[vdW-DF2] Mn2NiCd (P4/mmm, No. 123), in the unit cell of Mn2NiAg: D(E) averaged from about 0.2 eV below to about 0.2 eV above E_F = 0.874 states/eV per atom, average electron speed at the Fermi level = 3.141 10⁵ m/s, spin polarization near E_F = -63.19 %, highest spin magnetic moment among all atomic sites = 3.514 μB
[PBEsol] CGeSi4 (Imm2, No. 44): largest Ge–ligand distance in the first coordination shell = 2.329 Å
[PBEsol] SmCuSn (P6_3mc, No. 186): spin polarization near E_F = 83.03 %, highest spin magnetic moment among all atomic sites = 5.344 μB
[rSCAN] GeSiC2 (Pmm2) (remark: doubtful: it includes the strain energy of another functional's geometry): enthalpy of formation = 0.71 eV per atom
[MACE-MPA-0 (machine-learned potential)] Cu2ZnGeTe4 (I-4, No. 82), ε_biax = -1.6% in the (001) plane: energy difference ΔE with respect to the unstrained lattice = 2.241 meV per atom, mean in-plane stress (negative in compression) = -0.794 GPa
[WC] Ag3CuAu2Sn2 (Amm2, No. 38): D(E) averaged from about 0.2 eV below to about 0.2 eV above E_F = 0.267 states/eV per atom
[MS2] T1-phase NaNbO3, ε_biax = -1.5% in the (001) plane: computed E_gap = 2.01 eV; vs expt.: unstrained NaNbO3 (Pbcm): band gap = 3.4 eV (approximate typical value)
[LDA] α-cristobalite SiO2 (P4_12_12, No. 92), ε_biax = +3% in the (110) plane: unit cell dimension a = 5.022 Å, unit cell dimension c = 7.048 Å, crystallographic density D_x = 2.245 g/cm^3, avg. NN distance r_NN = 1.609 Å, distance from oxygen to the closest atom in its first coordination shell = 1.609 Å, largest O–ligand distance in the first coordination shell = 1.609 Å; vs expt.: unstrained SiO2 (cristobalite, P41212): density = 2.26 g/cm³ (X-ray density, phase in fly ash sintered at 1200 C, X-ray diffraction); unstrained SiO2 (α cristobalite, P41212): a = 4.97, c = 6.92 Å
[LDA] simple cubic Ge (Pm-3m, No. 221): cell volume per atom = 18.5 A^3/atom; vs expt.: Ge (Fd-3m): volume = 22.63 Å³/atom (298 K, diffraction)
[PBE+D3(BJ)] In2B2PAs3 (R3m): D(E) averaged from about 0.2 eV below to about 0.2 eV above E_F = 0.178 states/eV per atom
[PBEsol] GaAlP2 (R3m), +1.2% biaxial strain in the (0001) plane: unit cell dimension a = 3.903 Å, unit cell dimension c = 18.78 Å, crystallographic density D_x = 3.189 g/cm^3, avg. NN distance r_NN = 2.365 Å, distance from gallium to the closest atom in its first coordination shell = 2.363 Å, largest Ga–ligand distance in the first coordination shell = 2.381 Å
[r2SCAN] PtNiSi2 (Pmc2_1, No. 26), at a pressure of 5 GPa: lowest Γ-point phonon frequency excluding acoustic modes (imaginary reported as negative) = 80.99 cm⁻¹
[LAK] RuPtPdNi (Pmmm), on the lattice of FePtPdNi: D(E) averaged from about 0.2 eV below to about 0.2 eV above E_F = 0.862 states/eV per atom, average electron speed at the Fermi level = 3.520 10⁵ m/s, spin polarization near E_F = -51.05 %, highest spin magnetic moment among all atomic sites = 2.176 μB
[LDA] Pt2S2SeTe (Cm), -3% uniaxial strain along [100], other dimensions held: D(E) averaged from about 0.2 eV below to about 0.2 eV above E_F = 0.237 states/eV per atom, energy difference ΔE with respect to the unstrained lattice = 7.210 meV per atom
[PBE] Mg14ZnAl (Amm2, No. 38): cell volume per atom = 21.8 A^3/atom
[PET-OMat-S (machine-learned potential)] NiAs-type TiAs, starting from the NiAs-type structure: enthalpy of formation = -0.90 eV per atom
[PBEsol] double perovskite Cs2AgInBr6 (Fm-3m, No. 225): lowest Γ-point phonon frequency excluding acoustic modes (imaginary reported as negative) = 12.11 cm⁻¹
[PBEsol] honeycomb Na2IrO3: distance from iridium to the closest atom in its first coordination shell = 2.028 Å, largest Ir–ligand distance in the first coordination shell = 2.042 Å
[PBEsol] Pb2TiNbO6 (P4/mmm, No. 123) (remark: doubtful): net magnetization = 0.01 μB/atom
[SevenNet-l3i5 (machine-learned potential)] RuCo3NiSi10 (Imm2) (remark: doubtful: it relaxed to a cell whose proportions differ from the given one's by over 8%; without LO-TO splitting): highest Γ-point phonon frequency = 390 cm⁻¹
[r2SCAN] cubic BaTiO3 (Pm-3m, No. 221), ε_biax = -4.5% in the (001) plane: conduction-band effective mass = 0.59 m_e; vs expt.: unstrained BaTiO3 (P4mm): electron mass = 6.5 m_e
[BLYP] SnSiC2 (R3m, No. 160): directionally averaged hole effective mass (harmonic mean) = 0.375 m_e
[PBEsol] TiTaCSi (R3m, No. 160): enthalpy of formation = -0.64 eV per atom
[r2SCAN] VNbSe4 (Cmmm, No. 65): net magnetization = 0.28 μB/atom